Simulation summary

We ran PBEsol on Hf3GeO8 [Pmmm] and found that its frequency of the lowest Γ-point optical mode (negative values denote imaginary frequencies) is 55.12 1/cm, its κl,avg (300 K) is 11.13 W/m·K and its Tr(κL)/3 at 300 K with zero isotopic mass variance is 11.18 W/m·K.

We ran HSE06 on YSc2AlN4 [R-3m] and found that its computed bandgap is 1.15 eV.

When AgZnIn2 [Amm2] is calculated with PBEsol, the computed bandgap is 0.00 eV.

When K6S2Se [I4/mmm] is calculated with mTASK (remark: doubtful), the hole effective mass mh* harmonically averaged over directions is 6.045 mₑ.

When Ti2Pt3 [C2/m] is calculated with PBEsol, the V/N is 15.1 Å3/atom.

When La2NiInC [P4/mmm] is calculated with r2SCAN+rVV10, the computed bandgap is 0.00 eV.

When MgZn7S4O4 [Cm] is calculated with HSE06, the computed bandgap is 2.39 eV.

We ran LDA on WMnAl [I4mm] (on the lattice of CrMnAl) and found that its DOS within ~0.2 eV of EF is 0.380 states/eV per atom and its ⟨vF⟩ is 3.956 10⁵ m/s.

When NaNbO2 [P63/mmc] is calculated with HSE06@PBE, the computed bandgap is 2.16 eV.

We ran HSE06 on Cu2Si [R-3m] and found that its computed bandgap is 0.00 eV.

When CsRbSiH6 [F-43m] is calculated with MACE-MPA-0 (machine-learned potential), the incompressibility is 17 GPa.

We ran PET-OMat-S (machine-learned potential) on Co7Ga [Fm-3m] and found that its modulus of rigidity (Hill average) is 74.40 GPa, its E_Hill is 194.4 GPa, its elastic stiffness constant C11 is 221.7 GPa, its elastic stiffness constant C12 is 139.9 GPa, its elastic stiffness constant C44 is 111.0 GPa and its polycrystalline Poisson's ratio ν (Hill average) is 0.306.

When Cs4BiSb3N4 [Cm] is calculated with PBEsol, the DOS within ~0.4 eV of EF is 0.593 states/eV per atom, the modulus of rigidity (Hill average) is 5.77 GPa, the E_Hill is 14.75 GPa, the highest phonon frequency at q = 0 for the cell used in the calculation is 1989 1/cm, the mixing energy relative to CsBiN and CsSbN in the C2/m structure is -0.705 meV/atom and the polycrystalline Poisson's ratio ν (Hill average) is 0.277.

We ran r2SCAN on ZrNbCGe [P-3m1] and found that its ρ(300 K) is 31.0 uOhm cm.

When InGa3AsSb3 [Cm] is calculated with r2SCAN, the DOS within ~0.2 eV of EF is 0.378 states/eV per atom.

When Al2B3N5 [R3m] (at 5 GPa) is calculated with HSE06, the computed bandgap is 4.03 eV.

We ran SevenNet-0 (machine-learned potential) on CaLaCu2As2 [P-3m1] and found that its formation enthalpy is -0.92 eV/atom.

When TaCu2In [Fm-3m] is calculated with PBEsol, the elastic stiffness constant C44 is 75.34 GPa, the polycrystalline Poisson's ratio ν (Hill average) is 0.361, the polycrystalline longitudinal sound velocity is 4.420 km/s, the vt (polycrystal) is 2.062 km/s and the elastic Debye temperature θD is 280.0 K.

We ran PET-OMat-S (machine-learned potential) on Ti2PtSi2 [Immm] (remark: without LO-TO splitting) and found that its highest Γ-point phonon frequency is 507 1/cm.

When FeMo2Mn [F-43m] is calculated with PBEsol, the elastic stiffness constant C12 is 186.4 GPa, the elastic stiffness constant C44 is 118.0 GPa, the largest atomic spin magnetic moment is 1.867 Bohr magnetons, the polycrystalline Poisson's ratio ν (Hill average) is 0.313, the polycrystalline longitudinal sound velocity is 6.325 km/s and the vt (polycrystal) is 3.300 km/s.

We ran r2SCAN on pyrochlore-type Sc2Si2O7 and found that its unit-cell parameter a is 9.286 Å, its density is 4.281 g/cm3, its mean NN distance is 1.842 Å, its distance from oxygen to the closest atom in its first coordination shell is 1.779 Å and its longest O–X distance (X = first-shell neighbor) is 2.011 Å. When it is measured, a = 9.287 Å (powder, X-ray diffraction) and the density is 4.28 g/cm³ (pyrochlore).

We ran r2SCAN on Cs4Cu4Te3Se [Cm] and found that its formation enthalpy is -0.75 eV/atom.

When In4GaBP6 [C222] is calculated with evGW0@r2SCAN, the computed direct gap Eg,dir is 1.402 eV.

We ran r2SCAN+D3(BJ)-ATM on YMoO3 [Pnma] (+2.4% uniaxial strain along [001]) (remark: not the ground state) and found that its computed bandgap is 0.56 eV.

When elpasolite K2NaCuF6 is calculated with SCAN, the largest atomic spin magnetic moment is 1.214 Bohr magnetons.

When LiCdTeI [R3m] (constrained to the LiMgTeI lattice) is calculated with PBEsol+D3(BJ), the computed bandgap is 1.56 eV.

When MgYAg2Si2 [P-3m1] is calculated with PET-OMat-S (machine-learned potential) (remark: without LO-TO splitting), the highest Γ-point phonon frequency is 275 1/cm.

When Cs2NaRhF6 [Fm-3m] is calculated with mBJ, the computed direct gap Eg,dir is 3.876 eV.

When ordered Ga0.5Al0.5P [P21/m] is calculated with r2SCAN, the frequency of the lowest Γ-point optical mode (negative values denote imaginary frequencies) is 75.33 1/cm, the κl,avg (300 K) is 39.22 W/m·K and the Tr(κL)/3 at 300 K with zero isotopic mass variance is 40.30 W/m·K.

When Ca2OPo [P4/nmm] is calculated with PET-MAD-S 1.6 (machine-learned potential), the elastic stiffness constant C44 is 18.68 GPa and the polycrystalline Poisson's ratio ν (Hill average) is 0.296.

We ran WC on Cu2InScO4 [P2/m] and found that its computed bandgap is 1.36 eV.

When HgGeF6 [R-3] is calculated with PBE0, the computed bandgap is 5.56 eV.